[rev-vdW-DF2] SnZnO2 [P4mm]: volume per atom = 17.3 Å^3/atom
[GGA-PBEsol] PtNi3GeSi3 [Pm], at 6 GPa: volume per atom = 12.6 Å^3/atom
[GGA-PBEsol] Sn3ZrS8 [R-3m]: volume per atom = 23.1 Å^3/atom
[GGA-PBEsol] CuAu-ordered AlGaAs2 [P-4m2]: volume per atom = 23.4 Å^3/atom
[GFN1-xTB (tight binding)] α-silicon nitride: volume per atom = 11.4 Å^3/atom; vs experimental value: volume = 10.49 Å³/atom (diffraction)
[GGA-PBEsol] zinc-blende ZnS [F-43m], -0.75% biaxial strain in the (110) plane: volume per atom = 19.1 Å^3/atom; vs experimental value: unstrained ZnS (F-43m): volume = 19.09 Å³/atom (diffraction)
[vdW-DF2] BC2N [P2221], at 2 GPa: volume per atom = 6.3 Å^3/atom
[GGA-PBE] HgCdS2 [P-4m2], -0.75% biaxial strain in the (001) plane: volume per atom = 26.4 Å^3/atom
[GGA-PBEsol] ZrGeTiSiO8 [I-4m2], at 10 GPa: volume per atom = 10.4 Å^3/atom
[PBE+D3(BJ)] cubic SbNa3: volume per atom = 24.9 Å^3/atom; vs experimental value: SbNa3 (P63/mmc): volume = 29.48 Å³/atom (diffraction)
[r²SCAN] Sc3TlB [Pm-3m], at 6 GPa: volume per atom = 19.2 Å^3/atom; vs experimental value: Sc3TlB (Pm-3m) at ambient pressure: volume = 18.47 Å³/atom (diffraction)
[GGA-PBE] Pb7S2Se5 [C2/m]: volume per atom = 29.7 Å^3/atom
[GGA-PBE] TiPbLiH6 [F-43m]: volume per atom = 11.6 Å^3/atom
[PET-OMAD-S (machine-learned potential)] Li2Sn [Fm-3m]: volume per atom = 22.6 Å^3/atom
[PET-OMat-S (machine-learned potential)] In3PAsSb [P3m1]: volume per atom = 30.8 Å^3/atom
[SevenNet-0 (machine-learned potential)] ZnPbO2 [P4mm], at 3 GPa: volume per atom = 15.7 Å^3/atom
[PET-OMAD-S (machine-learned potential)] Ir3WO8 [R-3], +1.2% biaxial strain in the (0001) plane: volume per atom = 9.8 Å^3/atom
[GGA-PBE] GeSi5 [I-4m2], -1.5% biaxial strain in the (001) plane: volume per atom = 20.6 Å^3/atom
[PET-OMAD-S (machine-learned potential)] NaCl-type cadmium telluride: volume per atom = 26.9 Å^3/atom; vs experimental value: CdTe (F-43m): volume = 34.01 Å³/atom (diffraction)
[PET-OMat-S (machine-learned potential)] HgMgSeTe [Pmm2]: volume per atom = 32.1 Å^3/atom
[SevenNet-0 (machine-learned potential)] Co6NbTi [P4/mmm], -2% uniaxial strain along [001]: volume per atom = 11.8 Å^3/atom
[GGA-PBE] high quartz (silica): volume per atom = 13.9 Å^3/atom; vs experimental value: volume = 13.23 Å³/atom (diffraction)
[GGA-PBE] Os2ScY4Mg [R-3m]: volume per atom = 22.4 Å^3/atom
[MACE-MPA-0 (machine-learned potential)] Rh4ZnCaO8 [F-43m]: volume per atom = 12.3 Å^3/atom